Computed values

According to PBE+D3(BJ), SnSiC2 [P3m1] has a theoretical minimum direct band gap of 2.162 eV.
According to GGA-PBE, orthorhombic tridymite (SiO2) [C2221] (+1.5% biaxial strain in the (001) plane, other dimensions held) has a theoretical minimum direct band gap of 5.588 eV. In experiments on unstrained SiO2 (P42/mnm), the optical gap is 8.75 eV (single crystal, 290 K, optical absorption threshold).
At the HSE06@PBE level, NbTaAl2O8 [#8] (under uniaxial strain of +3% in the [100] direction) shows a theoretical minimum direct band gap of 4.937 eV.
According to GLLB-SC, SnPbSTe [#160] ((0001)-plane biaxial strain: +1.2%) has a theoretical minimum direct band gap of 0.437 eV.
According to WC, SnHf2Sr3O9 [#164] ((0001)-plane biaxial strain: +1.6%) has a theoretical minimum direct band gap of 4.219 eV.
According to HSE, CuScSTe [#25] (under uniaxial strain of -2% in the [001] direction) (remark: doubtful: the gap is so narrow that the bands may be crossed or inverted) has a theoretical minimum direct band gap of 0.446 eV.
According to HSE06@PBE, hexagonal cadmium selenide ((11-20)-plane biaxial strain: -0.8%) has a theoretical minimum direct band gap of 1.438 eV. Measurements on unstrained CdSe (α, P63mc) find a band gap of 1.74 eV (298 K).
According to PBE0, HgPbSSe [#156] has a theoretical minimum direct band gap of 1.534 eV.
According to B3PW91, AlGaIn2N4 [#115] has a theoretical minimum direct band gap of 2.095 eV.
According to GW (G0W0@PBE), AlYIn2N4 [#8] has a theoretical minimum direct band gap of 1.605 eV.
At the HSE level, SnHfS4 [#164] shows a theoretical minimum direct band gap of 2.467 eV.
According to HSEsol, MgSn2ZnO4 [P4/nmm] (at 2 GPa) has a theoretical minimum direct band gap of 2.066 eV.
According to GGA-PBEsol, Y3BePS4 [#215] ((001)-plane biaxial strain: -1.5%) has a theoretical minimum direct band gap of 1.564 eV.
According to GLLB-SC, ordered In0.5Ga1.5O3 [#146] (under uniaxial strain of -1.2% in the [0001] direction) has a theoretical minimum direct band gap of 3.981 eV. When In0.5Ga1.5O3 (alloy, monoclinic beta-Ga2O3 type (dominant), C2/m) is measured, the band gap is 4.55 eV (film).
According to PBE0@PBE, Al2O3 (alumina) [#160] has a theoretical minimum direct band gap of 6.391 eV. Experimentally, Al2O3 (sapphire, R-3c) has a band gap of 8.86 eV (perpendicular orientation).
At the HSE level, Se [R-3] shows a theoretical minimum direct band gap of 2.322 eV. In experiments on Se (P3221), the smallest direct gap is 1.95 eV (at an unstated temperature).
At the TPSS level, Pb2Cd3Se4Te [#8] shows a theoretical minimum direct band gap of 1.321 eV.
At the LAK level, GaP (gallium phosphide) (lattice parameters set to GaAs values) shows a theoretical minimum direct band gap of 1.436 eV. Measurements on unstrained GaP (zincblende, F-43m) find a smallest direct gap of 2.78 eV (300 K, at zone centre).
According to RPBE, Mg2CaAs2 [#164] has a theoretical minimum direct band gap of 1.496 eV.
According to HSE, Zr2HfGeO8 [#44] has a theoretical minimum direct band gap of 3.725 eV.
According to HSE06@PBE, SnSi2Ge3 [Imm2] (-2% uniaxial strain along [010]) has a theoretical minimum direct band gap of 1.099 eV.
At the HSE06@PBE level, rock salt calcium selenide shows a theoretical minimum direct band gap of 4.171 eV. When it is measured, the smallest direct gap is 4.9 eV.
According to rev-vdW-DF2, InBN2 [#189] has a theoretical minimum direct band gap of 1.282 eV.
According to HSE03, Al2GaSb3 [#156] ((10-10)-plane biaxial strain: +2.4%, cell clamped out of plane) has a theoretical minimum direct band gap of 0.803 eV.